Simulation summary

LaPd₃Y₄ (P4/mmm, No. 123) by r²SCAN => volume per atom 25 Å³ per atom
NbWO4 (P21) by r²SCAN => volume per atom 11 Å³ per atom
Mg2Si (P63/mmc) by r²SCAN => volume per atom 19 Å³ per atom; vs measured: Mg2Si (Fm-3m): volume = 21.22 Å³/atom (diffraction)
Ca₂SbSe₄Tl (Cmmm, No. 65) by rev-vdW-DF2 => volume per atom 27 Å³ per atom
permingeatite (Cu₃SbSe₄) by r²SCAN => volume per atom 23 Å³ per atom; vs measured: volume = 22.59 Å³/atom (diffraction)
Sc2O2S (P63/mmc) by r²SCAN => volume per atom 14 Å³ per atom; vs measured: volume = 13.43 Å³/atom (diffraction)
ClLi₃NNi (Imm2, No. 44) by GGA-PBEsol => volume per atom 16 Å³ per atom
Li2MgF4 (Cmmm), no spin by r²SCAN+U => volume per atom 10 Å³ per atom
I₂Lu₂Pb (P3̄m1, No. 164) by optB86b-vdW => volume per atom 34 Å³ per atom
spinel CdLu₂Se₄ by r²SCAN+rVV10 => volume per atom 27 Å³ per atom
KCu2Se2 (I4/mmm) by GGA-PBEsol => volume per atom 21 Å³ per atom; vs measured: KCu2Se2 (Fmmm): volume = 21.91 Å³/atom (diffraction)
NaS₂Se₄Th₂ (Immm, No. 71) by r²SCAN+rVV10 => volume per atom 26 Å³ per atom
Sn3O4 (P21/c) by r²SCAN => volume per atom 17 Å³ per atom
AlO₆SbSr₂ (P4/mmm, No. 123) by HSE => volume per atom 12 Å³ per atom
LiSr2Sn3 (Pmmn) by r²SCAN+rVV10 => volume per atom 29 Å³ per atom
In₅LiTe₈ (P4̄2m, No. 111) by r²SCAN+rVV10 => volume per atom 35 Å³ per atom
Cs₃H₃Pd (P4/mmm, No. 123) by r²SCAN => volume per atom 29 Å³ per atom
FeCoAlSi (F-43m) by r²SCAN => volume per atom 11 Å³ per atom
K₂O₉Si₄ (P6₃/m, No. 176) by r²SCAN => volume per atom 12 Å³ per atom; vs measured: volume = 12.00 Å³/atom (diffraction)
Br₂Se₂Zn₃ (Pmc2₁, No. 26) by HSE06+D3 => volume per atom 25 Å³ per atom
Cd7In2Te10 (C2) by r²SCAN+rVV10 => volume per atom 35 Å³ per atom
AgNaSn₂Te₄ (R3̄m, No. 166) by r²SCAN+rVV10 => volume per atom 29 Å³ per atom
BaO₆P₂ (Pna2₁, No. 33) by r²SCAN => volume per atom 14 Å³ per atom; vs measured: BaO6P2 (P212121): volume = 13.95 Å³/atom (293 K, diffraction)
In₅S₈Tl (C2/m, No. 12) by r²SCAN+rVV10 => volume per atom 23 Å³ per atom